DFT (LDA) predicts that SrCaAuP [#216] has an average volume per atom of 22.7 A^3/atom.

PBE0 gives LaInOSe2 [#39] an average volume per atom of 23.1 A^3/atom.

MS-PBEl predicts that YScV2O8 [#82] ((001) biaxial strain, ε = -0.75%) has an average volume per atom of 11.4 A^3/atom.

hybrid DFT (HSE06) gives chalcopyrite MgSiAs2 [I-42d] an average volume per atom of 23.4 A^3/atom.

r²SCAN+D3(BJ) gives CdCuSi [#216] an average volume per atom of 17.3 A^3/atom.

MACE-MPA-0 (machine-learned potential) predicts that MoB [I41/amd] has an average volume per atom of 10.4 A^3/atom. In experiments on it, the volume is 10.23 Å³/atom (diffraction).

hybrid DFT (HSE06) predicts that AgAlSe2 [#84] has an average volume per atom of 32.8 A^3/atom. In experiments on AgAlSe2 (I-42d), the volume is 23.83 Å³/atom (diffraction).

DFT-PBEsol gives K3Sb [#194] an average volume per atom of 41.9 A^3/atom. Measurements on it find a volume of 42.02 Å³/atom (diffraction).

OFR2 gives BaHfIrAl [#216] an average volume per atom of 19.9 A^3/atom.

DFT-PBEsol gives BaCa8P6 [#148] an average volume per atom of 27.1 A^3/atom.

DFT (r2SCAN) predicts that cubic LaH2 ((110) biaxial strain, ε = +2%) has an average volume per atom of 15.6 A^3/atom. Experimentally, unstrained LaH2 (Fm-3m) has a volume of 15.17 Å³/atom (diffraction).

hybrid DFT (HSE06) predicts that NbPd2Zn [#139] has an average volume per atom of 15.1 A^3/atom.

DFT (r2SCAN) gives Sc2ZrInO [#123] an average volume per atom of 17.7 A^3/atom.

hybrid DFT (HSE06) predicts that α-Al4SiC4 ((0001) biaxial strain, ε = +0.75%) has an average volume per atom of 11.3 A^3/atom. Experimentally, unstrained Al4SiC4 (P63mc) has a volume of 11.20 Å³/atom (298 K, diffraction).

MS-PBEl gives monoclinic BaBiO3 [#12] an average volume per atom of 17.0 A^3/atom. When it is measured, the volume is 16.51 Å³/atom (diffraction).

DFT-PBEsol predicts that V6MoRh [#65] has an average volume per atom of 13.2 A^3/atom.

hybrid DFT (HSE06) gives MoPt4 [I4/m] (-0.5% biaxial strain in the (001) plane) an average volume per atom of 14.9 A^3/atom.

hybrid DFT (HSE06) gives Ta4Nb2C5N [#8] an average volume per atom of 11.3 A^3/atom.

DFT-PBEsol gives TlNaCu2Se2 [P-3m1] an average volume per atom of 21.3 A^3/atom.

DFT-PBEsol predicts that CsLiHgF6 [#156] (remark: doubtful: two programs disagree under PBEsol) has an average volume per atom of 19.5 A^3/atom.

PET-OMAD-S (machine-learned potential) predicts that In3P2As [#31] has an average volume per atom of 26.3 A^3/atom.

MACE-MPA-0 (machine-learned potential) predicts that K2BaSrI6 [R3] has an average volume per atom of 52.0 A^3/atom.

DFT-PBEsol gives cubic BaNbO3 an average volume per atom of 13.5 A^3/atom. As measured, BaNbO3 (Pm-3m) has a volume of 13.18 Å³/atom (diffraction).

DFT-PBEsol predicts that ordered Mg0.5Zn0.5O [#129] (m/n superlattice, m = 2, n = 2) has an average volume per atom of 9.6 A^3/atom.

DFT (LDA) predicts that Rb2KRhF6 [#225] has an average volume per atom of 16.2 A^3/atom. Experiment gives it a volume of 17.48 Å³/atom (diffraction).

DFT (r2SCAN) predicts that PtAl4Si [R-3m] has an average volume per atom of 17.5 A^3/atom.

MACE-MPA-0+D3(BJ) (machine-learned potential) predicts that Ba2TeBr2 [#166] has an average volume per atom of 42.1 A^3/atom.

hybrid DFT (HSE06) gives BaSi2 [#212] ((001) biaxial strain, ε = +2.4%) an average volume per atom of 25.9 A^3/atom. As measured, unstrained BaSi2 (P-3m1) has a volume of 25.20 Å³/atom (diffraction).

r²SCAN+SOC predicts that BaAgZn2Ga [Imm2] (at 4 GPa) has an average volume per atom of 21.2 A^3/atom.

hybrid DFT (HSE06) predicts that rock-salt LuSe has an average volume per atom of 22.2 A^3/atom. Measurements on it find a volume of 21.67 Å³/atom (diffraction).

SOGGA predicts that IrRhIn2 [#47] has an average volume per atom of 16.2 A^3/atom.

DFT-PBEsol predicts that InGa3As4 [R3m] has an average volume per atom of 24.0 A^3/atom.